Simulation summary

At the PBEsol level, rhombohedral Zn₅CdS₆ in R3m (+1% uniaxial strain along [0001]) shows an a of 3.823 Å, a c lattice constant of 57.41 Å, a density ρ of 4.330 g cm⁻³, a mean nearest-neighbor separation of 2.340 Å, a minimum first-shell distance around Cd of 2.472 Å and a distance from Cd to its farthest first-shell neighbor of 2.518 Å.

At the PBE level, orthorhombic W₂SO₉ in Cmmm shows an a of 7.288 Å, a unit-cell edge length b of 11.71 Å, a c lattice constant of 3.769 Å, a density ρ of 5.613 g cm⁻³ and a mean nearest-neighbor separation of 1.779 Å.

At the PBEsol level, Pd in Fm-3m shows an a of 3.875 Å, a density ρ of 12.15 g cm⁻³, a mean nearest-neighbor separation of 2.740 Å, a minimum first-shell distance around Pd of 2.740 Å and a distance from Pd to its farthest first-shell neighbor of 2.740 Å. Measurements on it find a = 3.89 Å (cubic) and a density of 12 g/cm³ (at STP).

According to PBE, monoclinic ordered TiSi₀.₇₅Ge₀.₂₅ in P2/m has an a of 4.364 Å, a unit-cell edge length b of 3.655 Å, a c lattice constant of 7.593 Å, a density ρ of 4.790 g cm⁻³, a mean nearest-neighbor separation of 2.621 Å and a conventional-cell β of 94.44 degrees.

At the PBEsol level, a two-dimensional (2D) nanosheet of MoReS₄ (+0.8% uniaxial strain in its plane, at right angles to a shortest lattice vector) shows an a of 3.078 Å, a unit-cell edge length b of 5.499 Å, a mean nearest-neighbor separation of 2.379 Å, a thickness t measured between outermost atomic centres of 3.287 Å, a minimum first-shell distance around Mo of 2.389 Å and a distance from Mo to its farthest first-shell neighbor of 2.447 Å.

At the PBEsol level, rhombohedral ordered SnS₁.₇₅Te₀.₂₅ in R3m (+1% biaxial strain in the (0001) plane) shows an a of 7.581 Å, a c lattice constant of 17.79 Å, a density ρ of 4.652 g cm⁻³, a mean nearest-neighbor separation of 2.602 Å, a minimum first-shell distance around Sn of 2.575 Å and a distance from Sn to its farthest first-shell neighbor of 2.879 Å.

According to PBE+D3(BJ), rhombohedral ReSTe in R3m has an a of 3.229 Å, a c lattice constant of 19.62 Å, a density ρ of 9.728 g cm⁻³, a mean nearest-neighbor separation of 2.497 Å, a minimum first-shell distance around S of 2.353 Å and a distance from S to its farthest first-shell neighbor of 2.353 Å.

According to r2SCAN, trigonal Nb₃Ta₂TiN₆ in P3m1 (+0.8% biaxial strain in the (0001) plane) has an a of 2.965 Å, a c lattice constant of 17.05 Å, a density ρ of 9.882 g cm⁻³, a mean nearest-neighbor separation of 2.218 Å, a minimum first-shell distance around Ta of 2.205 Å and a distance from Ta to its farthest first-shell neighbor of 2.237 Å.

According to PBEsol, MnP-type iron arsenide in Pnma has an a of 5.383 Å, a unit-cell edge length b of 3.220 Å, a c lattice constant of 5.962 Å, a density ρ of 8.406 g cm⁻³ and a mean nearest-neighbor separation of 2.304 Å. Measurements on FeAs (Pnma) find a = 5.442, b = 3.373, c = 6.028 Å (orthorhombic MnP-type, 300 K, Pnma setting, diffraction, on the paper's own axes) and a density of 7.85 g/cm³ (orthorhombic).

According to PBE+D3(BJ), trigonal PtSnS₄ in P3̄m1 (+2.25% biaxial strain in the (0001) plane) has an a of 3.697 Å, a c lattice constant of 10.25 Å, a density ρ of 6.049 g cm⁻³, a mean nearest-neighbor separation of 2.506 Å, a minimum first-shell distance around Sn of 2.588 Å and a distance from Sn to its farthest first-shell neighbor of 2.588 Å.

At the PBEsol level, a two-dimensional (2D) nanosheet of SnZrSe₄ shows an a of 3.711 Å, a unit-cell edge length b of 6.672 Å, a mean nearest-neighbor separation of 2.682 Å and a thickness t measured between outermost atomic centres of 3.196 Å.

According to PBE+U, Ag2MnSe2O8 in C2/c has an a of 10.74 Å, a unit-cell edge length b of 8.604 Å, a c lattice constant of 9.926 Å and a conventional-cell β of 122.2 degrees.

At the PBE+D3(BJ) level, monoclinic ordered Sb₂S₁.₅Te₁.₅ in C2/m (at 3 GPa) shows an a of 19.55 Å, a unit-cell edge length b of 4.006 Å, a c lattice constant of 6.764 Å, a density ρ of 6.076 g cm⁻³, a mean nearest-neighbor separation of 2.751 Å and a minimum first-shell distance around Sb of 2.593 Å.

According to PBE, rhombohedral NbFe₃Li₃O₈ in R3̄m has an a of 6.030 Å, a c lattice constant of 14.91 Å, a density ρ of 4.342 g cm⁻³, a mean nearest-neighbor separation of 2.056 Å, a minimum first-shell distance around Nb of 1.995 Å and a distance from Nb to its farthest first-shell neighbor of 1.995 Å.

According to r2SCAN, WMo3N4 in P-3m1 (-0.75% uniaxial strain along [0001]) has an a of 2.852 Å, a c lattice constant of 11.38 Å, a density ρ of 10.93 g cm⁻³, a mean nearest-neighbor separation of 2.159 Å, a minimum first-shell distance around N of 2.136 Å and a distance from N to its farthest first-shell neighbor of 2.208 Å.

According to r2SCAN+D3(BJ), orthorhombic ReMo₂WS₈ in Pmm2 (+2% uniaxial strain along [100]) has an a of 3.228 Å, a unit-cell edge length b of 12.24 Å, a c lattice constant of 5.479 Å, a density ρ of 6.277 g cm⁻³, a mean nearest-neighbor separation of 2.389 Å and a minimum first-shell distance around Re of 2.358 Å.

According to PBEsol, antiperovskite NiFe₃N (at 6 GPa) has an a of 3.661 Å, a density ρ of 8.130 g cm⁻³, a mean nearest-neighbor separation of 1.982 Å, a minimum first-shell distance around N of 1.830 Å, a distance from N to its farthest first-shell neighbor of 1.830 Å and a volume change of -4.373 %. Experimentally, NiFe3N (cubic, Pm-3m) at ambient pressure has a = 3.79 Å (293 K).

At the PBE level, tetragonal Ni₂BaPAs in P4mm (-0.8% uniaxial strain along [110]) shows an a of 3.957 Å, a c lattice constant of 6.208 Å, a density ρ of 6.162 g cm⁻³, a mean nearest-neighbor separation of 2.516 Å, a minimum first-shell distance around Ba of 3.313 Å and a distance from Ba to its farthest first-shell neighbor of 3.957 Å.

At the PBEsol level, HfNbO4 in Pmmn (at 8 GPa) shows an a of 3.502 Å, a unit-cell edge length b of 3.510 Å, a c lattice constant of 9.929 Å, a density ρ of 9.126 g cm⁻³, a mean nearest-neighbor separation of 2.047 Å and an avg. NN distance at the Nb site (8 neighbors) of 2.142 Å.

At the LDA level, monoclinic HfSrH₆ in C2/m shows an a of 6.652 Å, a unit-cell edge length b of 3.294 Å, a c lattice constant of 6.778 Å, a density ρ of 6.892 g cm⁻³, a mean nearest-neighbor separation of 2.004 Å and a conventional-cell β of 118.0 degrees.

At the PBE level, rhombohedral WMnF₆ in R3̄ shows an a of 5.648 Å, a c lattice constant of 14.32 Å, a density ρ of 4.442 g cm⁻³ and a mean nearest-neighbor separation of 2.001 Å.

According to PBE, TiS in R-3m has an a of 3.446 Å, a c lattice constant of 26.68 Å, a density ρ of 4.354 g cm⁻³, a mean nearest-neighbor separation of 2.435 Å and a shortest distance between titanium and a neighbouring atom of 2.372 Å. In experiments on it, a = 3.42, c = 26.5 Å (TiS (R9,9) type). In experiments on TiS (hexagonal, P63/mmc), the density is 4.46 g/cm³ (theoretical density).

According to PBE, trigonal Zn₃CdMg₂O₆ in P3m1 has an a of 3.340 Å, a c lattice constant of 16.18 Å, a density ρ of 4.812 g cm⁻³, a mean nearest-neighbor separation of 2.011 Å, a minimum first-shell distance around Cd of 2.165 Å and a distance from Cd to its farthest first-shell neighbor of 2.257 Å.

According to PBE, PdPtGeSi in Pm (at 7.5 GPa) has an a of 5.637 Å, a unit-cell edge length b of 3.559 Å, a c lattice constant of 6.093 Å, a density ρ of 10.93 g cm⁻³, a mean nearest-neighbor separation of 2.448 Å and a minimum first-shell distance around Pt of 2.416 Å.

According to PBEsol, 4H-ZnSe in P63mc (+3.6% biaxial strain in the (0001) plane) has an a of 4.127 Å, a c lattice constant of 12.77 Å, a density ρ of 5.093 g cm⁻³, a mean nearest-neighbor separation of 2.451 Å, a minimum first-shell distance around Se of 2.447 Å and a distance from Se to its farthest first-shell neighbor of 2.496 Å. Measurements on unstrained ZnSe (zincblende, F-43m) find a density of 5.262 g/cm³.

At the PBEsol level, cubic perovskite SRO (at 7.5 GPa) shows an a of 3.860 Å, a density ρ of 6.832 g cm⁻³, a mean nearest-neighbor separation of 2.090 Å, a minimum first-shell distance around O of 1.930 Å, a distance from O to its farthest first-shell neighbor of 1.930 Å and a volume change of -3.840 %. Experimentally, SrRuO3 (orthorhombic, Pnma) at ambient pressure has a density of 6.484 g/cm³.

At the PBEsol level, a two-dimensional (2D) nanosheet of H₂CdO₂ shows an a of 3.517 Å, a thickness t measured between outermost atomic centres of 4.126 Å, a minimum first-shell distance around Cd of 2.305 Å and a distance from Cd to its farthest first-shell neighbor of 2.305 Å.

According to PBE, rhombohedral ZnSiBi₂ in R3m has an a of 4.510 Å, a c lattice constant of 21.76 Å, a density ρ of 6.647 g cm⁻³ and a mean nearest-neighbor separation of 2.716 Å.

According to PBEsol, hexagonal MoLa₂N₂O₂ in P6̄m2 (at 5 GPa) has an a of 3.449 Å, a c lattice constant of 9.781 Å, a density ρ of 7.148 g cm⁻³, a mean nearest-neighbor separation of 2.189 Å, a minimum first-shell distance around La of 2.343 Å and a distance from La to its farthest first-shell neighbor of 2.559 Å.

According to PBEsol, hexagonal Zn₃Mn in P6₃/mmc (-1% uniaxial strain along [1-100]) has an a of 5.322 Å, a c lattice constant of 4.269 Å, a density ρ of 7.902 g cm⁻³, a mean nearest-neighbor separation of 2.624 Å, a minimum first-shell distance around Mn of 2.622 Å and a distance from Mn to its farthest first-shell neighbor of 2.692 Å. Experiment gives unstrained Zn3Mn (ε', Ni3Sn type, P63/mmc) a = 2.75 Å (hcp subcell, metastable quenched phase).

According to PBE+D3(BJ), rhombohedral ZnCdAsI in R3m has an a of 4.447 Å, a c lattice constant of 21.36 Å, a density ρ of 5.170 g cm⁻³ and a mean nearest-neighbor separation of 2.538 Å.

At the PBE level, SiTeO4 in Cmmm (at 15 GPa) shows an a of 6.605 Å, a unit-cell edge length b of 6.563 Å, a c lattice constant of 2.905 Å, a density ρ of 5.795 g cm⁻³, a mean nearest-neighbor separation of 1.841 Å and a minimum first-shell distance around O of 1.742 Å.